* zinc blende cadmium monosulfide (F-43m, no. 216): hybrid DFT (HSE06) calculated band gap 1.88 eV; vs experiment: band gap = 2.31 eV (zincblende)
* face-centered cubic platinum, at 6 GPa: DFT (r2SCAN) calculated band gap 0.00 eV; vs experiment: Pt (Fm-3m) at ambient pressure: band gap = 0 eV (a metal, no gap)